Simulation summary

Within MACE-MPA-0 (machine-learned potential), the (10-10) surface of CdMgO2 in R-3m (4.5 Å film) is found to have a surface energy γ of 1.30 J m-2.
Within r²SCAN, the (001) face of rock salt KF (film thickness 16.0 Å) (remark: doubtful: it includes the strain energy of another functional's geometry) is found to have a surface energy γ of 0.22 J m-2.
Within r²SCAN, Al5 B2 P7 in Cm is found to have a cell length a of 6.417 Å, a b of 25.76 Å and a lattice parameter c of 3.649 Å.
Within PET-OMat-S (machine-learned potential), N1 Ta1 V1 in P4/nmm is found to have a softest optical mode frequency at q = 0 (negative if unstable) of 92.04 cm⁻¹.
Within PBE+D3(BJ), a sheet of Bi4Sb2Se3Te6 in Cm (2 layers) (remark: doubtful) is found to have an electron affinity χ of 4.45 eV.
D022 VNi3 was studied in r²SCAN, where its D(E) averaged from about 0.4 eV below to about 0.4 eV above E_F equals 0.762 states/eV per atom.
ScZrCu2Si4 in P4mm was studied in GGA-PBEsol, where its D(E) averaged from about 0.4 eV below to about 0.4 eV above E_F equals 0.446 states/eV per atom.
Experimentally, Ag1 La3 S7 Si1 (P63) has a volume of 22.67 Å³/atom (293 K, diffraction). Within SCAN, Ag1 La3 S7 Si1 in P6_3 is found to have a V/N of 23.0 A^3/atom.
Within GGA-PBEsol, the (11-20) face of Cd1 Mn1 Se2 in R3m (film thickness 8.6 Å) is found to have a VBM depth below vacuum of 4.88 eV.
Al4PSb3 in Cm was studied in PBE+D3, where its computed band gap equals 0.68 eV.
Within GGA-PBEsol, the neutral O vacancy (V(O)) (site 2 of 4) in ordered Hf0.5Ti0.5O2 in C2/m (36-atom supercell, elemental reference states) is found to have an energy of formation of 5.87 eV.
Within MEAM (force field), Co1 Cu1 in P-3m1 is found to have a bulk modulus B of 177 GPa.
The (11-20) face of Ag1 Hf2 N3 in R-3m (film thickness 8.2 Å) was studied in GGA-PBEsol, where its computed min. direct gap equals 1.039 eV.
As measured, As1 Mg1 Na1 (P4/nmm) has a volume of 23.26 Å³/atom (diffraction). As1 Mg1 Na1 in P4/nmm was studied in GGA-PBEsol, where its V/N equals 22.7 A^3/atom.
Within GGA-PBE, the (110) face of Hf1 O4 Si1 in F-43m (film thickness 8.8 Å) is found to have a surface energy γ of 1.52 J m-2.
The (100) face of tetragonal BaFe2As2 (film thickness 7.8 Å) was studied in r2SCAN+rVV10 (remark: doubtful), where its D(E) averaged from about 0.2 eV below to about 0.2 eV above E_F equals 0.848 states/eV per atom.